DFT results

Crystal  Symmetry  Case  Theory  Result  experiment
C2H5SCl  P2_1  -  PET-MAD, harmonic (on a structure that the potential relaxed and DFT didn't)  lowest Γ-point optical phonon frequency from a machine-learned potential (negative if imaginary) -32 cm-1; highest zone-centre mode wavenumber from an ML force field neglecting LO/TO splitting 3135 cm-1; phonon ω_min over cell-doubling q (ML potential, < 0 if imaginary) -42 cm-1; imaginary soft-mode frequency from an ML potential (most negative value, 0 if none) -42 cm-1; phonon ω_max (MLIP) 3135 cm-1  -
CsKSr2Cl6  Immm  -  a learned potential, harmonic, on a structure that the potential relaxed and DFT didn't  lowest Γ-point optical phonon frequency from a machine-learned potential (negative if imaginary) -44 cm-1; highest zone-centre mode wavenumber from an ML force field neglecting LO/TO splitting 249 cm-1; phonon ω_min over cell-doubling q (ML potential, < 0 if imaginary) -40 cm-1; imaginary soft-mode frequency from an ML potential (most negative value, 0 if none) -44 cm-1; phonon ω_max (MLIP) 282 cm-1  -
BaCa(CO3)2  P6_3/m  -  PET-MAD, harmonic (on a structure that the potential relaxed and DFT didn't)  lowest Γ-point optical phonon frequency from a machine-learned potential (negative if imaginary) -50 cm-1; highest zone-centre mode wavenumber from an ML force field neglecting LO/TO splitting 1419 cm-1; phonon ω_min over cell-doubling q (ML potential, < 0 if imaginary) -54 cm-1; imaginary soft-mode frequency from an ML potential (most negative value, 0 if none) -54 cm-1; phonon ω_max (MLIP) 1509 cm-1  BaCa(CO3)2 (P21/m): highest zone-centre phonon = 1511 cm⁻¹ (295 K, Raman scattering)
VF4  Ima2  -  PET-OMat, harmonic (on a structure that the potential relaxed and DFT didn't)  lowest Γ-point optical phonon frequency from a machine-learned potential (negative if imaginary) -11 cm-1; highest zone-centre mode wavenumber from an ML force field neglecting LO/TO splitting 789 cm-1; phonon ω_min over cell-doubling q (ML potential, < 0 if imaginary) -44 cm-1; imaginary soft-mode frequency from an ML potential (most negative value, 0 if none) -44 cm-1; phonon ω_max (MLIP) 816 cm-1  -
AgYSn2Se4  Cmmm  element: Ag  PET-MAD, harmonic (on a structure that the potential relaxed and DFT didn't)  lowest Γ-point optical phonon frequency from a machine-learned potential (negative if imaginary) -18 cm-1; highest zone-centre mode wavenumber from an ML force field neglecting LO/TO splitting 172 cm-1; phonon ω_min over cell-doubling q (ML potential, < 0 if imaginary) -16 cm-1; imaginary soft-mode frequency from an ML potential (most negative value, 0 if none) -18 cm-1; phonon ω_max (MLIP) 202 cm-1  -
RaBa2Cl6  Immm  -  PET-MAD, harmonic (on a structure that the potential relaxed and DFT didn't)  lowest Γ-point optical phonon frequency from a machine-learned potential (negative if imaginary) 48 cm-1; highest zone-centre mode wavenumber from an ML force field neglecting LO/TO splitting 188 cm-1; phonon ω_min over cell-doubling q (ML potential, < 0 if imaginary) 33 cm-1; imaginary soft-mode frequency from an ML potential (most negative value, 0 if none) 0 cm-1; phonon ω_max (MLIP) 205 cm-1; average phonon frequency from a machine-learning interatomic potential 114 cm-1  -
Rb2K2O(O2)  Pmmm  -  a learned potential, harmonic, on a structure that the potential relaxed and DFT didn't  lowest Γ-point optical phonon frequency from a machine-learned potential (negative if imaginary) 46 cm-1; highest zone-centre mode wavenumber from an ML force field neglecting LO/TO splitting 821 cm-1; phonon ω_min over cell-doubling q (ML potential, < 0 if imaginary) -44 cm-1; imaginary soft-mode frequency from an ML potential (most negative value, 0 if none) -44 cm-1; phonon ω_max (MLIP) 824 cm-1  -
MnPO3F  P63mc  -  a learned potential, harmonic, on a structure that the potential relaxed and DFT didn't  lowest Γ-point optical phonon frequency from a machine-learned potential (negative if imaginary) 111 cm-1; highest zone-centre mode wavenumber from an ML force field neglecting LO/TO splitting 1124 cm-1; phonon ω_min over cell-doubling q (ML potential, < 0 if imaginary) 81 cm-1; imaginary soft-mode frequency from an ML potential (most negative value, 0 if none) 0 cm-1; phonon ω_max (MLIP) 1253 cm-1; average phonon frequency from a machine-learning interatomic potential 464 cm-1  -
RbKSr2Cl6  Cm  -  a learned potential, harmonic, on a structure that the potential relaxed and DFT didn't  lowest Γ-point optical phonon frequency from a machine-learned potential (negative if imaginary) 16 cm-1; highest zone-centre mode wavenumber from an ML force field neglecting LO/TO splitting 248 cm-1; phonon ω_min over cell-doubling q (ML potential, < 0 if imaginary) -17 cm-1; imaginary soft-mode frequency from an ML potential (most negative value, 0 if none) -17 cm-1; phonon ω_max (MLIP) 278 cm-1  -
GeHCl3  P21/c  -  PET-MAD, harmonic (on a structure that the potential relaxed and DFT didn't)  lowest Γ-point optical phonon frequency from a machine-learned potential (negative if imaginary) 20 cm-1; highest zone-centre mode wavenumber from an ML force field neglecting LO/TO splitting 2197 cm-1; phonon ω_min over cell-doubling q (ML potential, < 0 if imaginary) 3 cm-1; phonon ω_max (MLIP) 2197 cm-1  -
BeFeF4  I41/amd  -  a learned potential, harmonic, on a structure that the potential relaxed and DFT didn't  lowest Γ-point optical phonon frequency from a machine-learned potential (negative if imaginary) 76 cm-1; highest zone-centre mode wavenumber from an ML force field neglecting LO/TO splitting 881 cm-1; phonon ω_min over cell-doubling q (ML potential, < 0 if imaginary) 82 cm-1; imaginary soft-mode frequency from an ML potential (most negative value, 0 if none) 0 cm-1; phonon ω_max (MLIP) 980 cm-1; average phonon frequency from a machine-learning interatomic potential 363 cm-1  -
BaHfCl6  P63/m  -  PET-MAD, harmonic, on a structure that the potential relaxed and DFT didn't  lowest Γ-point optical phonon frequency from a machine-learned potential (negative if imaginary) 31 cm-1; highest zone-centre mode wavenumber from an ML force field neglecting LO/TO splitting 337 cm-1; phonon ω_min over cell-doubling q (ML potential, < 0 if imaginary) 16 cm-1; imaginary soft-mode frequency from an ML potential (most negative value, 0 if none) 0 cm-1; phonon ω_max (MLIP) 339 cm-1; average phonon frequency from a machine-learning interatomic potential 146 cm-1  -